TaTiSi2 (Cmmm) / LDA / E_form: -0.45 eV/atom
cubic ScAg₃C (Pm-3m, No. 221) / r2SCAN / E_form: 0.61 eV/atom
tetragonal PbAl₂TiO₆ (P4/mmm, No. 123) / SCAN / E_form: -2.52 eV/atom
La2MnSbO7 (Imma) / PBE+U / E_form: -2.92 eV/atom
tetragonal K₂TaNbO₆ (P4/mmm, No. 123) / MACE-MPA-0 (machine-learned potential) / E_form: -2.70 eV/atom
ZrNbSn2S4Se4 (P3m1) / PET-OMat-S (machine-learned potential) (remark: doubtful: it includes the strain energy of another functional's geometry) / E_form: -0.74 eV/atom
Mn5CoSb9 (P4/n) / PBE / E_form: 0.15 eV/atom
monoclinic GaInB₂N₄ (Cm, No. 8) / LDA (remark: doubtful: it includes the strain energy of another functional's geometry) / E_form: -0.47 eV/atom
Ti3Ru2Al3 (Pmm2) / PBEsol (remark: doubtful: it includes the strain energy of another functional's geometry) / E_form: -0.48 eV/atom
trigonal MoNbWC₃ (P3m1, No. 156) / r2SCAN / E_form: -0.13 eV/atom
monoclinic TaZr₃Si₂Ge₂ (Pm, No. 6) / PBE / E_form: -0.70 eV/atom
orthorhombic calcium chloride (Pnnm, No. 58) / rSCAN (remark: doubtful: it includes the strain energy of another functional's geometry) / E_form: -2.71 eV/atom; vs measured: formation enthalpy -795.7 kJ/mol (298 K, experimental value from the JANAF tables)
tetragonal BaLaNi₂O₅ (P4/mmm, No. 123) / PBE+U / E_form: -2.30 eV/atom
hexagonal Nd₈CoGa₃ (P6₃mc, No. 186) / PBE / E_form: -0.33 eV/atom
rhombohedral AlIn₃O₆ (R-3, No. 148) / LAK (remark: doubtful: it includes the strain energy of another functional's geometry) / E_form: -2.25 eV/atom
hexagonal HfVN₂ (P-6m2, No. 187) / PBEsol / E_form: -1.46 eV/atom
cubic Ti₃Sb / PET-OMAD-S (machine-learned potential) / E_form: -0.44 eV/atom
tetragonal Cu₃Co₃Ni₄ (P4mm, No. 99) / PBE / E_form: 0.03 eV/atom
cubic Sr₂TaSnO₆ (Fm-3m, No. 225) / PBE / E_form: -2.49 eV/atom
HfZrS4, sheet / SCAN (remark: doubtful: it includes the strain energy of another functional's geometry) / E_form: -1.81 eV/atom
monoclinic NaFe₃O₂F₆ (P2₁/c, No. 14) / PBE+U / E_form: -2.46 eV/atom
tetragonal PtCo₃Si₄ (P4mm, No. 99) / PBE / E_form: -0.42 eV/atom
LiMgPdSn-type MnFeCoSi / MACE-MPA-0 (machine-learned potential) / E_form: -0.32 eV/atom
rhombohedral Ge₃SiO₈ (R-3, No. 148) / LDA / E_form: -2.07 eV/atom
rhombohedral yttrium orthoaluminate (R-3c, No. 167) / PBEsol / E_form: -3.50 eV/atom; vs measured: YAlO3 (perovskite, Pnma): formation enthalpy -1813.4 kJ/mol, or -3.7589 eV/atom (298 K)
cubic BTO (Pm-3m, No. 221) / r2SCAN / E_form: -3.40 eV/atom; vs measured: BaTiO3 (P4mm): formation enthalpy -394.8 kcal/mol
Sn3C2Ge (P3m1) / r2SCAN / E_form: 0.67 eV/atom
rhombohedral Cs₂RhCl₃I₃ (R3m, No. 160) / PBE / E_form: -1.08 eV/atom
trigonal LuYO₃ (P3m1, No. 156) / PW91 / E_form: -3.54 eV/atom
orthorhombic WMoO₆ (Cmmm, No. 65) / revTPSS (remark: doubtful: it includes the strain energy of another functional's geometry) / E_form: -1.83 eV/atom
Mg2GeO2S2 (Cm) / MACE-MPA-0 (machine-learned potential) / E_form: -1.56 eV/atom
monoclinic ZnY₆SiN₈ (Pm, No. 6) / MACE-MPA-0+D3(BJ) (machine-learned potential) / E_form: -1.37 eV/atom